Au2Pb (space group Fd-3m) / EAM (force field) / volume: 21.1 Å³ per atom; vs observed: volume = 20.75 Å³/atom (diffraction)
AlInCdO4 (space group R3m), -0.75% biaxial strain in the (0001) plane / SevenNet-l3i5 (machine-learned potential) / volume: 12.6 Å³ per atom
CrVO4 (chromium(III) vanadate) (space group Cmmm) / RPBE / volume: 10.0 Å³ per atom; vs observed: CrVO4 (Cmcm): volume = 11.38 Å³/atom (diffraction)
Hf2Ti3C2N3 (space group I4/mmm), +1.6% biaxial strain in the (001) plane / PBE / volume: 11.2 Å³ per atom
ferroelectric sodium nitrite, +1.6% uniaxial strain along [010] / CHGNet 0.3.0 (machine-learned potential) / volume: 13.8 Å³ per atom; vs observed: unstrained NaNO2 (Imm2): volume = 13.92 Å³/atom (diffraction)
NbHfCN (space group R3m), +1.5% uniaxial strain along [1-100] / LDA / volume: 11.2 Å³ per atom
PbK2GeO4 (space group C2) / SevenNet-0 (machine-learned potential) / volume: 18.8 Å³ per atom
Ta2Cu (space group P4/mmm) / PET-OMat-S (machine-learned potential) / volume: 18.1 Å³ per atom
Ga2Y3N5 (space group R-3m) / PBE / volume: 12.8 Å³ per atom
CuAlO2 (space group R3m), at 1.5 GPa / PBE / volume: 11.3 Å³ per atom; vs observed: CuAlO2 (R-3m) at ambient pressure: volume = 10.04 Å³/atom (diffraction)
NbZrC2 (space group R-3m) / MACE-MPA-0 (machine-learned potential) / volume: 12.2 Å³ per atom
HfS2 (hafnium(IV) sulfide) (space group Pa-3) / PET-MAD-S 1.6+D3(BJ) (machine-learned potential) / volume: 20.3 Å³ per atom
Ga7N2P3As2 (space group Imm2) / GFN1-xTB (tight binding) / volume: 19.8 Å³ per atom
Al5InN6 (space group Cm) / revTPSS / volume: 11.3 Å³ per atom
B2NP (space group P3m1), at 6 GPa / GFN1-xTB (tight binding) / volume: 9.2 Å³ per atom
Ba2CaWO6 (space group I4/m) / PBEsol / volume: 14.7 Å³ per atom; vs observed: volume = 14.81 Å³/atom (diffraction)